According to r²SCAN, MoGaO4 (I4_1md) has a lattice constant a of 6.412 Å, a lattice constant c of 6.224 Å, a mass density of 5.962 g/cc, a mean nearest-neighbour distance of 1.906 Å and a mean Ga–neighbor distance (6 nearest neighbors) of 1.975 Å.
According to r²SCAN, TiSi3O8 (P3) has a lattice constant a of 5.196 Å and a lattice constant c of 8.887 Å.
According to HSE06, a Se dopant on a Br site (Se_Br) (site 1 of 2) in Cs4AuBr3 (Cmmm) (1 out of 12) has a lattice constant a of 10.38 Å, a lattice constant b of 14.78 Å, a lattice constant c of 5.252 Å, a mean dopant-site bond length (CN = 6) of 3.707 Å and a lattice volume change on a per-atom basis of 0.355 %.
According to PBEsol, Si substituting for Al in Ni2CuAl (R-3m) (12.5% Si) has a lattice constant a of 2.583 Å, a lattice constant c of 47.67 Å, a mean dopant-site bond length (CN = 12) of 2.530 Å and a lattice volume change on a per-atom basis of -0.626 %.
According to r2SCAN+D3(BJ), NbOBrI2 (C2) has a lattice constant a of 14.47 Å, a lattice constant b of 3.908 Å and a lattice constant c of 12.21 Å.
At the r²SCAN level, a Sn dopant on a Mg site (Sn_Mg) in Heusler MgNi2In (1 out of 8) shows a lattice constant a of 6.138 Å, a mean dopant-site bond length (CN = 8) of 2.613 Å and a lattice volume change on a per-atom basis of 0.987 %.
At the r2SCAN+rVV10 level, MoTiTe4 (P-6m2) shows a lattice constant a of 3.646 Å and a lattice constant c of 14.01 Å.
At the r²SCAN level, MoPt2SiGe2 (Pmc21) shows a lattice constant a of 3.547 Å, a lattice constant b of 9.415 Å and a lattice constant c of 5.588 Å.
According to r²SCAN, TaMo8 (I4/mmm) has a lattice constant a of 9.500 Å and a lattice constant c of 3.167 Å.
At the PBEsol level, calcium metavanadate (C2/m) shows a lattice constant a of 10.64 Å, a lattice constant b of 3.614 Å and a lattice constant c of 7.162 Å. As measured, it has a = 10.063, b = 3.674, c = 7.04 Å (powder, synchrotron X-ray diffraction, on the paper's own axes).
According to HSE06, Ba3Ti2PbO9 (P-3m1) has a lattice constant a of 5.749 Å and a lattice constant c of 7.058 Å.
According to r²SCAN, a Br dopant on a Po site (Br_Po) in HgAl2Po4 (I-4) (1 out of 20) has a lattice constant a of 6.473 Å, a lattice constant c of 12.10 Å, a mean dopant-site bond length (CN = 3) of 2.906 Å and a lattice volume change on a per-atom basis of 0.913 %.
At the r²SCAN level, a Cd dopant on an In site (Cd_In) (site 3 of 4) in In4Ga2AlP7 (R3m) (1 out of 12) shows a lattice constant a of 4.031 Å, a lattice constant c of 69.69 Å, a mean dopant-site bond length (CN = 4) of 2.519 Å and a lattice volume change on a per-atom basis of -0.173 %.
According to r²SCAN, a Cl dopant on a Te site (Cl_Te) in A15 Nb3Te (1 out of 16) has a lattice constant a of 5.267 Å, a mean dopant-site bond length (CN = 12) of 2.994 Å and a lattice volume change on a per-atom basis of -0.015 %.
According to r²SCAN, MoNi2Si2 (P4/mbm) has a lattice constant a of 6.733 Å and a lattice constant c of 2.611 Å.
At the r²SCAN level, a vanadium dopant on a Ru site (site 1 of 2) in PbSnRu2O6 (R3) (1 out of 6) shows a lattice constant a of 5.523 Å, a lattice constant c of 13.90 Å, a mean dopant-site bond length (CN = 6) of 1.970 Å and a lattice volume change on a per-atom basis of -0.254 %.